Crystal & Symmetry & Case & Functional & Remark & Volume [Å³ per atom] & expt. \\
\hline
MoSTe & R3m & under biaxial strain of +2% in the (0001) plane & r²SCAN+rVV10 & - & 21.9 & - \\
KIn2TaSe4 & I-42m & - & r²SCAN+D3(BJ) & - & 30.0 & - \\
HfSnS$_4$ (hafnium tin sulfide) & P3m1 & +1.5% strain applied along the [1$\bar{1}$00] axis & HSE06+D3 & - & 23.4 & - \\
α-Zn2V2O7 & C2/c & +2% biaxial strain in the (001) plane & PBEsol & - & 13.5 & unstrained Zn2V2O7 (C2/m): volume = 12.71 Å³/atom (diffraction) \\
intermetallic FePd$_2$Pt & P4/mmm & - & SevenNet-l3i5 (machine-learned potential) & - & 14.8 & - \\
intermetallic VMo$_2$Mn & F$\bar{4}$3m & - & AM05 & - & 13.4 & - \\
Cu$_3$CdZn$_2$O$_6$ (copper cadmium zinc oxide) & P3m1 & - & PBEsol & doubtful & 12.0 & - \\
TiCuAl2 & P4/mmm & - & HISS & - & 14.5 & - \\
intermetallic PtAl & Pmmn & - & EAM (force field) & doubtful: it relaxed to a cell whose proportions differ from the given one's by over 8% & 15.2 & - \\
ZrNbSb & I4/mmm & -2% biaxial strain in the (100) plane & r2SCAN & - & 21.0 & - \\
Pt$_2$Cu$_2$AsPS$_4$ & Cm & at p = 12 GPa & HISS+SOC & - & 15.6 & - \\
NbSi2C3 & P63mc & - & HSE12+SOC & - & 11.5 & - \\
intermetallic MoPt & Pmma & - & HSE06 & - & 14.9 & - \\
Li$_2$MgSnS$_4$ (lithium magnesium tin sulfide) & P2/m & - & HSE06 & - & 17.9 & - \\
hexagonal Ga$_2$S$_3$ & P6$_1$ & under biaxial strain of -1% in the (0001) plane & PBEsol & - & 21.0 & unstrained Ga2S3 (Cc): volume = 21.34 Å³/atom (294 K, diffraction) \\
Na$_2$MgCl$_4$ (sodium magnesium chloride) & Cmmm & - & PET-OMat-S (machine-learned potential) & - & 25.1 & - \\